Calculated properties

DFT (PBEsol) gives ordered MgSi$_{0.75}$Ge$_{0.25}$N$_{2}$ [P1] (+2.4% [010] uniaxial strain) a volume per atom of 11.0 Å3/atom.

DFT (PBEsol) gives scandium silver selenide (ScAgSe$_{2}$) [R3m] (-1.5% [0001] uniaxial strain) a volume per atom of 22.8 Å3/atom.

HSE06 hybrid DFT predicts that ordered In$_{0.5}$Al$_{0.5}$As$_{0.75}$Sb$_{0.25}$ [R3m] has a volume per atom of 27.1 Å3/atom.

N12 gives Si$_{10}$GeC [Cm] a volume per atom of 17.7 Å3/atom.

AM05 gives intermetallic WRh$_{3}$ [Pm$\bar{3}$m] a volume per atom of 13.9 Å3/atom. In the lab, WRh3 (P63/mmc) shows a volume of 14.00 Å³/atom (diffraction).

DFT (PBEsol) gives AuSnSb [P3m1] (at 3 GPa) a volume per atom of 23.4 Å3/atom.

BEEF-vdW gives TiLiB [Cmcm] (remark: doubtful: it relaxed to a cell whose proportions differ from the given one's by over 8%) a volume per atom of 12.5 Å3/atom.

HSE06 hybrid DFT gives lead tin sulfide (Pb$_{3}$SnS$_{4}$) [R$\bar{3}$m] ((0001) biaxial strain, ε = +1.2%) a volume per atom of 26.4 Å3/atom.

r2SCAN meta-GGA gives intermetallic YCdIn$_{2}$ [C2/m] a volume per atom of 23.9 Å3/atom.

DFT (PBEsol) gives intermetallic RuPb$_{2}$ [I4/mcm] a volume per atom of 21.3 Å3/atom.

PET-OMat-S (machine-learned potential) gives intermetallic Nb$_{2}$Co [I4/mcm] a volume per atom of 15.7 Å3/atom.

r²SCAN+D4 predicts that Na2LaBiS4 [P2/m] (+1.5% uniaxial strain along [100]) has a volume per atom of 24.6 Å3/atom.

r2SCAN meta-GGA gives Pd4Te [P-421c] a volume per atom of 17.2 Å3/atom.

optB86b-vdW gives intermetallic Ta$_{3}$Ru [Immm] a volume per atom of 16.7 Å3/atom.

OFR2 gives β-tin [I4$_{1}$/amd] a volume per atom of 26.9 Å3/atom. When it is measured, the volume is 27.05 Å³/atom (diffraction).

PET-OMAD-S (machine-learned potential) predicts that sodium disulfide [C2/m] has a volume per atom of 20.8 Å3/atom. As measured, NaS (R-3m) has a volume of 26.23 Å³/atom (diffraction).